Compound & Symmetry & System & Functional & Remark & Volume per atom [Å^3/atom] & experiment \\
\hline
wurtzite Si0.5Ge0.5 & - & +2.4% uniaxial strain along [11-20] & DFT (PBEsol) & - & 21.5 & - \\
clinoenstatite-type magnesium metagermanate & - & +4.5% uniaxial strain along [001] & SevenNet-l3i5+D3(BJ) (machine-learned potential) & - & 11.3 & unstrained MgGeO3 (C2/c): volume 10.88 Å³/atom (293 K, diffraction) \\
Ti2V2CN & C2/m & +1% biaxial strain in the (001) plane & r2SCAN meta-GGA & - & 11.9 & - \\
GeBiSbTe4 & R3m & +0.8% uniaxial strain along [1-100] & rev-vdW-DF2 & - & 31.0 & - \\
NiAs-type PtSn & P63/mmc & - & DFT (PBEsol) & - & 20.0 & volume 19.91 Å³/atom (diffraction) \\
AlSb & F-43m & - & DFT (PBE) & - & 30.1 & volume 28.86 Å³/atom (diffraction) \\
lithiophilite (LMP) & - & +1.2% biaxial strain in the (001) plane & DFT (PBE) & - & 11.2 & unstrained LiMnPO4 (Pnma): volume 10.81 Å³/atom (diffraction) \\
Zn5Ge3O8 & Cm & - & rVV10 & - & 14.7 & - \\
Au4InBi & R3 & - & WC & - & 20.3 & - \\
ordered Ba0.5Ca0.5ReH9 & P-3m1 & +3.6% uniaxial strain along [0001] & PET-OMat-S (machine-learned potential) & - & 9.7 & - \\
CsNSe & Amm2 & - & r²SCAN+D4 & - & 27.8 & - \\
tantala & I4/mmm & - & CHGNet 0.3.0 (machine-learned potential) & - & 19.2 & Ta2O5 (Pmmm): volume 12.73 Å³/atom (diffraction) \\
AgCo3 & Pmmm & - & DFT (PBEsol) & - & 12.1 & - \\
bismuthinite (bismuth(III) sulfide) & Pnma & - & PET-OMat-S+D3(BJ) (machine-learned potential) & - & 24.2 & volume 25.35 Å³/atom (diffraction) \\
MnP-type platinum silicide & - & - & DFT (PBEsol) & - & 14.9 & volume 14.79 Å³/atom (diffraction) \\
beta-Ge3N4 & P63/m & - & CHGNet 0.3.0+D3(BJ) (machine-learned potential) & - & 12.5 & - \\
Nb2WTiO8 & Pm & +1.6% biaxial strain in the (001) plane & r2SCAN meta-GGA & - & 11.4 & - \\
Pt5InP & P4/mmm & - & DFT (PBE) & - & 16.1 & - \\
NiCoSi2 & P4/mmm & - & MACE-MPA-0 (machine-learned potential) & - & 10.8 & - \\
Cs2AuInI6 & P4/mmm & - & PET-OMAD-S (machine-learned potential) & - & 39.6 & - \\
ordered GeTe0.5Se0.5 & Pmc21 & - & rev-vdW-DF2 & - & 25.9 & - \\
NbOsO4 & Cmmm & +1% uniaxial strain along [100] & MACE-MPA-0 (machine-learned potential) & doubtful: it relaxed to a cell whose proportions differ from the given one's by over 8% & 11.7 & - \\
Sc3FeC4 & Immm & - & PET-OMat-S (machine-learned potential) & - & 11.2 & volume 11.16 Å³/atom (293 K, diffraction) \\
Sc2YN3 & P-3m1 & - & DFT (PBEsol) & - & 12.2 & - \\
NbBiCl & P3m1 & - & vdW-DF2 & - & 26.7 & - \\
In2GaTe2Se & Immm & - & r2SCAN meta-GGA & - & 27.1 & - \\
Co2NiCu & R3m & +2.4% biaxial strain in the (10-10) plane & DFT (PBEsol) & - & 10.9 & - \\
Hf2TiN3 & C2/m & -3% uniaxial strain along [001] & DFT (PBEsol) & - & 10.6 & - \\
Ir2Si3 & P-3m1 & - & DFT (PBE) & - & 14.8 & - \\
Ti6BSi2 & P-62m & - & DFT (PBE) & - & 14.7 & volume 14.86 Å³/atom (diffraction) \\
Ga3O4 & Fd-3m & - & DFT (PBE) & - & 11.4 & - \\
HfO2 & Pca21 & - & DFT-LDA & - & 10.6 & HfO2 (P21/c): volume 11.53 Å³/atom (diffraction) \\